Computed values

compound, symmetry, system, experiment, method, remark, result
AgBi2CoY2, "R3m, rhombohedral", "La_Y center (next to 1 Co), sublattice concentration 1/8", -, PBEsol, -, substitution energy -0.08 eV
AsGa2Sb, "P3m1, trigonal", "(11-20) surface plane, 4.2 Å thick film", -, PBE, -, ionization potential 5.24 eV
YPtBi, F-43m, "neutral Pt-on-Y antisite, 24-atom cell, from the pure elements", -, PBE, -, defect formation energy 4.26 eV
niobium(IV) selenide, "P6_3/mmc, hexagonal", "neutral Nb_i center, Nb-rich limit, 36-atom supercell", -, vdW-DF-C09, doubtful: it includes the strain energy of another functional's geometry, defect formation energy -0.28 eV
wurtzite indium(III) nitride, -, "C_N center, sublattice concentration 1/18", -, r2SCAN+D3(BJ)-ATM, "doubtful: the moment doesn't fit the electron count, so bands are partly filled on this k-mesh", net spin moment of the cell 0.870 μB; largest spin moment on one atom 0.234 μB
C40 tantalum digermanide, -, "(0001) surface plane, 9.1 Å thick film", -, optB88-vdW, doubtful: it includes the strain energy of another functional's geometry, surface energy 1.76 J/m²
BiSb3Te2Se4, -, sheet, -, PBE, doubtful: it includes the strain energy of another functional's geometry, energy of mixing from BiSb3Te6 and BiSb3Se6 as such sheets 15.17 meV/atom
Mg2CdSe2S, Cmc21, -, -, MACE-MPA-0 (machine-learned potential), -, energy of formation -1.08 eV per atom
CdS5Zn4, "I-4m2, tetragonal", "(100) surface plane, 3.9 Å thick film", "CdS5Zn4 (alloy, F-43m): band gap 3.25 eV (film, 190 nm, optical absorption)", PBE, -, calculated smallest direct gap 2.411 eV
MoSe5Te3W3, "P3m1, trigonal", -, -, PBE0@PBE, -, calculated widest gap near the Fermi level 1.444 eV; calculated gap between filled and empty levels 1.444 eV
AlInN2, "P3m1, trigonal", "neutral v_N center (next to 1 Al and 3 In), 36-atom cell, chemical potentials of the pure elements", -, MACE-MPA-0 (machine-learned potential), -, defect formation energy 1.14 eV
monoclinic hafnium dioxide, "P2_1/c, monoclinic", "(010) surface plane, 10.3 Å thick film", HfO2 (phase not stated): electron affinity 2.5 eV, HSE06@PBE, -, electron affinity 1.51 eV